Simulation summary

Formula  Space group  System  Functional  Result  lab value
Sn4Sb3  R-3m  -  r2SCAN, from the Fermi surface  r2SCAN mean plasma frequency ωp 5.59 eV  -
wolframite-type GaO4Ta  -  -  DD-RSH-CAM with spin-orbit coupling  calculated electronic band gap 6.26 eV  band gap 4.61 eV (powder, diffuse reflectance)
S3SeW2  P-6m2  -  r2SCAN+D4  density 7.98 g/cc; ΔE vs. competing phases 10 meV per atom  -
wurtzite MgTe  P63mc  wavelength: 355, thickness: 2000, diameter: 50, bias: 3, gap: HSE06, bands: semilocal  a photodiode's simulation (drift-diffusion, with HSE06's gap and AMSET on r2SCAN's bands)  quantum efficiency under 355 nm illumination 99 %  -
BaSnSr  Pnma  -  r2SCAN  magnetization M 0.00 μB per atom  -
InNSZn  R3m  carriers: electrons  HSE06  HSE06 electron effective mass along the lightest direction 0.15 m_0; largest principal electron effective mass (HSE06) 0.17 m_0; assured m*_DOS,e (HSE06) 0.15 m_0; HSE06 Fermi surface complexity factor for electrons 0.9; assured Nv*K* for electrons (HSE06) 0.9; min[E_CB2(k) − E_CB1(k)] for k near the CBM (HSE06) 1.39 eV  -
GeS2Sn  Pmc2_1  -  r2SCANh  calculated electronic band gap 1.63 eV  -
AsP7  P3m1  -  HSE06  magnetization M 0.00 μB per atom  -
Ge2N4Ti  R-3m  -  HSE06+D3  calculated Eg^dir 2.72 eV; density 5.43 g/cc; ΔE vs. competing phases 82 meV per atom  -
AsNdSe  Pnma  -  r2SCAN+rVV10  atomic volume 24.1 A^3/atom  -
CuFSSr  P4/nmm  -  r2SCAN  magnetization M 0.00 μB per atom  -
Ba2MoO6Sm  C2/m  -  r2SCAN+U, an upper bound  energy gain from the polar distortion 0.0 meV per atom; polarisation reversal barrier 0.0 meV per atom  -
BiCsInSb3  Pnma  -  r2SCAN+rVV10  elastic shear modulus 13 GPa; Young's modulus 34 GPa  -
Gd3PSe3  Pm-3m  -  HSE06  calculated electronic band gap 0.71 eV  -
BaMnO3  Pnma  (011) surface  r2SCAN  E_surf 0.65 J/m^2  -
monoclinic CuO  -  -  r2SCAN+U  formation energy from the elements -0.80 eV atom⁻¹  formation enthalpy -157.3 kJ/mol (tenorite, 298 K)
B2CsHfO9RbW  C2  -  r2SCAN  elastic shear modulus 19 GPa; Young's modulus 47 GPa  -
AlAs3Ga2  Cmc2_1  -  HSEsol  atomic volume 22.4 A^3/atom  -
NiPt2Ti  P4/mmm  -  r2SCAN  formation energy from the elements -0.82 eV atom⁻¹  -
Be6Cu7  P4/m  (130) facet  r2SCAN  workfunction 4.96 eV  -
GaKO7V2  P2_1  -  r2SCAN+U  density 2.75 g/cc; ΔE vs. competing phases 21 meV per atom  -
As3Be2PSi2  C2  (101) facet  r2SCAN  E_surf 1.10 J/m^2  -
Rb11Ag3O5  C2/m  -  r2SCAN+rVV10  lowest principal plasma energy 0.30 eV; ratio of the two largest principal plasma energies (smaller/larger) 0.98; fraction of incident solar radiation absorbed by a flat surface 63 %; light transmittance τv of a layer of thickness 10 nm under daylight illumination 87 %; −Re(ε)/Im(ε) at a wavelength of 633 nm 0.00; reflectance at 633 nm 7 %  -
InSe2  C2/m  (001) facet  r2SCAN+rVV10  E_surf 0.14 J/m^2  -